Calculated properties

formula & space group & case & theory & result & expt. \\
\hline
tetragonal Sn$_3$NiBa & I4mm & -1% (001) biaxial strain & DFT-HSE06 & lowest optical phonon at the zone centre (negative if imaginary) 75.79 cm⁻¹ & - \\
tetragonal Ti$_2$NbHfN$_4$ & I4/mmm & - & DFT-PBEsol & lowest optical phonon at the zone centre (negative if imaginary) 159.8 cm⁻¹; resistivity from phonons at 300 K (in the basal plane) 26.44 μΩ cm; resistivity from phonons at 300 K (along c) 29.54 μΩ cm; electron-phonon coupling constant λ 1.225; electrons' mean free path at 300 K 2.271 nm & - \\
cubic Pd$_7$Y & Fm-3m & - & DFT-HSE06 & lowest optical phonon at the zone centre (negative if imaginary) 84.78 cm⁻¹ & - \\
8H-SiC & - & +1% (0001) biaxial strain & DFT-PBEsol & lowest optical phonon at the zone centre (negative if imaginary) 109.8 cm⁻¹; mean lattice thermal conductivity at 300 K 304.2 W/(m K); lattice thermal conductivity across the c axis at 300 K 344.3 W/(m K); lattice thermal conductivity along the c axis at 300 K 224.1 W/(m K); mean lattice thermal conductivity at 300 K with a single isotope of each element 340.5 W/(m K) & unstrained SiC (4H, P63mc): thermal conductivity 345 W/(m K) (single crystal, along c, 300 K, semi-insulating); unstrained SiC (hexagonal (listed as wurtzite), P63mc): thermal conductivity 4.9 W/(cm K); unstrained SiC (hexagonal α, P63mc): thermal conductivity 490 W/(m K) (single crystal, in the basal plane, 298 K) \\
orthorhombic AlB$_2$As$_3$ & Imm2 & - & DFT-r2SCAN & lowest optical phonon at the zone centre (negative if imaginary) 118.0 cm⁻¹; mean lattice thermal conductivity at 300 K 108.2 W/(m K); mean lattice thermal conductivity at 300 K with a single isotope of each element 109.6 W/(m K) & - \\
hexagonal ZrWC$_2$ & P-6 & - & PET-OMat-S (machine-learned potential) & lowest optical phonon at the zone centre (negative if imaginary) 117.5 cm⁻¹ & - \\
rhombohedral Sc$_2$SbAsO$_6$ & R3m & +1.6% (10-10) biaxial strain, out-of-plane dimension fixed & DFT-PBEsol & lowest optical phonon at the zone centre (negative if imaginary) 60.75 cm⁻¹ & - \\
Sr2SnI6 & C2/m & -1.5% biaxial strain in the (001) plane & r2SCAN+D3(BJ) & lowest optical phonon at the zone centre (negative if imaginary) 21.00 cm⁻¹ & - \\
tetragonal Pd$_4$Ti & I4/m & - & DFT-PBEsol & lowest optical phonon at the zone centre (negative if imaginary) 125.1 cm⁻¹ & - \\
zinc blende BP & F-43m & shear strain of +3% between the [110] and [001] directions & DFT-r2SCAN & lowest optical phonon at the zone centre (negative if imaginary) 800.3 cm⁻¹ & - \\
half-Heusler NiYSb & - & - & DFT-PBEsol & lowest optical phonon at the zone centre (negative if imaginary) 172.8 cm⁻¹; mean lattice thermal conductivity at 300 K 9.508 W/(m K); mean lattice thermal conductivity at 300 K with a single isotope of each element 9.768 W/(m K) & thermal conductivity 2.3 W/(m K) (300 K, lattice part) \\
tetragonal ZnCuY$_4$ & P4/mmm & - & DFT-PBEsol & lowest optical phonon at the zone centre (negative if imaginary) 63.11 cm⁻¹ & - \\
cubic IrCaRbH$_6$ & F-43m & - & DFT-HSE06 & lowest optical phonon at the zone centre (negative if imaginary) 93.10 cm⁻¹ & - \\
hexagonal CoTiSi & P-62m & - & DFT-HSE06 & lowest optical phonon at the zone centre (negative if imaginary) 78.25 cm⁻¹ & - \\
BaCaMgTe3 & Cmcm & +1.5% biaxial strain in the (100) plane & DFT-r2SCAN & lowest optical phonon at the zone centre (negative if imaginary) 26.62 cm⁻¹; mean electronic relative permittivity 5.627; long-wavelength refractive index (mean over directions) 2.372 & - \\
orthorhombic CaSrSb$_2$O$_4$Cl$_2$ & Amm2 & - & DFT-r2SCAN & lowest optical phonon at the zone centre (negative if imaginary) 93.30 cm⁻¹ & - \\